Hf3Se3S2Te (P1) / PET-OMat-S+D3(BJ) (machine-learned potential) / V/N 24.5 Å3/atom
2H-BaNiO₃ (#194), (10-10)-plane biaxial strain: -1.5% / MACE-MPA-0 (machine-learned potential) / V/N 13.4 Å3/atom; vs expt.: unstrained BaNiO3 (P63/mmc): volume 13.20 Å³/atom (diffraction)
MgRu₂B₂ (#127) / HSE06 / near-Fermi-level density of states (DOS, window half-width ≈ 0.2 eV) 0.202 states/eV per atom
CsCd₂BO₃BrCl (#146) / Hartree-Fock / calculated minimum direct band gap 11.27 eV
CsLi₂P (#166) / PBEsol / lowest optical phonon frequency at Γ (imaginary shown as negative) 38.32 1/cm
BaSn2S3 (P-3m1) / r2SCAN / V/N 27.5 Å3/atom; vs expt.: BaSn2S3 (P21/m): volume 26.70 Å³/atom (diffraction)
ZrW₃B₄ (#25) / r2SCAN / electrical resistivity at 300 K 23.3 micro-ohm cm
Cd4SSe2Te (R3m) / r2SCAN / calculated E_gap 0.42 eV
TiOs₂Pb (#225) / HISS / G_VRH 131.1 GPa / VRH-averaged elastic modulus E 337.3 GPa / stiffness matrix element C11 425.3 GPa / stiffness matrix element C12 182.8 GPa / stiffness matrix element C44 138.0 GPa / Poisson's ratio (Voigt–Reuss–Hill average) 0.287
MgCd₂SeSTe (#8) / HSE06 / E_form -0.89 eV per atom
TiTaRuAl (#47) / r2SCAN+SOC / near-Fermi-level density of states (DOS, window half-width ≈ 0.2 eV) 0.716 states/eV per atom / mean carrier speed at the Fermi energy 4.033 10⁵ m/s
Rb₂H₂S (#15) / r2SCAN+D3(BJ) / direction-averaged optical dielectric constant 3.117 / long-wavelength refractive index n∞ averaged over polarisation directions 1.765
CoNi₈ (#139) / EAM (force field) / lowest optical phonon frequency at Γ (imaginary shown as negative) 175.9 1/cm
Ga₃SbN₃As (#156), in the Ga₃AlN₃As lattice / BLYP / near-Fermi-level density of states (DOS, window half-width ≈ 0.2 eV) 0.143 states/eV per atom
full-Heusler MnCo₂Al, (001)-plane biaxial strain: +1.6% / WC / magnetic moment 1.01 Bohr magnetons per atom; vs expt.: unstrained MnCo2Al (Fm-3m): saturation moment per atom 1.018 μB
RuIr₅ (#65) / HSE06 / lowest optical phonon frequency at Γ (imaginary shown as negative) 130.9 1/cm
Pb₃ZnS₂Se₂ (#160) / TASK / electron band mass 0.30 m0
Fe₅Al₄Si (#123) / vdW-DF-cx (remark: doubtful: it includes the strain energy of another functional's geometry) / E_form -0.38 eV per atom
Y₂La₂O (#123) / BEEF-vdW / V/N 26.5 Å3/atom
TeS2 (P-3m1), -3% biaxial strain in the (0001) plane / rev-vdW-DF2 / calculated minimum direct band gap 0.524 eV
Cs₂KMoF₆ (#225) / HSE06 / V/N 20.0 Å3/atom
IrNi₂GaB (#123) / optB86b-vdW / V/N 11.9 Å3/atom
CsAcTeSe (#160) / rMGGAC / calculated E_gap 2.73 eV
K₂MgTiTe₄ (#121) / PET-OMAD-S (machine-learned potential) / lowest optical phonon frequency at Γ (imaginary shown as negative) 53.68 1/cm